DFT results

When MgSiO3 (Pbca) is measured, the electronic permittivity is 2.69 (along b, 60 K, polarised infrared reflectance). According to DFT-r2SCAN, high-temperature clinoenstatite (magnesium metasilicate) has a r2SCAN electronic dielectric constant of 2.68.
According to DFT-r2SCAN, Al6Ca2O11 (P42/mnm) has a r2SCAN electronic dielectric constant of 3.24.
According to DFT-r2SCAN, AlAsBBiO6 (P1) has a r2SCAN electronic dielectric constant of 3.31.
At the DFT-r2SCAN level, ullmannite-type BiIrSe shows a r2SCAN electronic dielectric constant of 20.94.
At the DFT-r2SCAN level, Be3Te5Zn2 (C2) shows a r2SCAN electronic dielectric constant of 7.29.
According to DFT-r2SCAN, MgO4Zn3 (Cm) has a r2SCAN electronic dielectric constant of 3.81.
According to DFT-r2SCAN, CuLuSe2 (P2/m) has a r2SCAN electronic dielectric constant of 8.44.
According to DFT-r2SCAN, Cd2Cs2O3 (C2/m) has a r2SCAN electronic dielectric constant of 4.01.
As measured, GeS (Pnma) has an electronic permittivity of 14.8 (along c). According to DFT-r2SCAN, germanium monosulfide (Ama2) has a r2SCAN electronic dielectric constant of 10.33.
According to DFT-r2SCAN, O6Te2Zr (P21/c) has a r2SCAN electronic dielectric constant of 4.38.
At the DFT-r2SCAN level, Ba2ZrTiS6 (Pc) shows a r2SCAN electronic dielectric constant of 10.62.
According to DFT-r2SCAN, BaCuSbSr2Te2 (P63/mmc) has a r2SCAN electronic dielectric constant of 7.91.
At the DFT-r2SCAN level, AgCuMgSiTe4 (Pc) shows a r2SCAN electronic dielectric constant of 8.34.
At the DFT-r2SCAN level, Li4Cu(C6H4O3N)4(OH)·3H2O (P1) shows a r2SCAN electronic dielectric constant of 2.87.
According to DFT-r2SCAN, Cl2Cs2PdRb2Te2 (Cmcm) has a r2SCAN electronic dielectric constant of 4.98.
According to DFT-r2SCAN, Ca2HfO6Ti (P21/c) has a r2SCAN electronic dielectric constant of 4.76.
At the DFT-r2SCAN level, KNaNb2Te4 (Pnnm) shows a r2SCAN electronic dielectric constant of 13.34.
At the DFT-r2SCAN level, Ge3SiO8 (Cmmm) shows a r2SCAN electronic dielectric constant of 3.80.
At the DFT-r2SCAN level, AgAlBeTe3 (P21) shows a r2SCAN electronic dielectric constant of 7.47.
At the DFT-r2SCAN level, HfPb6Sn2Te13Y2 (P-1) shows a r2SCAN electronic dielectric constant of 15.26.
At the DFT-r2SCAN level, Be4CdTe5 (I-4) shows a r2SCAN electronic dielectric constant of 7.13.
Experimentally, Dy2O3 (phase not stated) has an electronic permittivity of 3.42 (optical-region permittivity, evaporated thin film, amorphous or polycrystalline). At the DFT-r2SCAN level, B-type dysprosium(III) oxide shows a r2SCAN electronic dielectric constant of 4.09.
At the DFT-r2SCAN level, Li5O4Tl (P42/nmc) shows a r2SCAN electronic dielectric constant of 3.68.
According to DFT-r2SCAN, GaINa2O6 (P21/c) has a r2SCAN electronic dielectric constant of 3.89.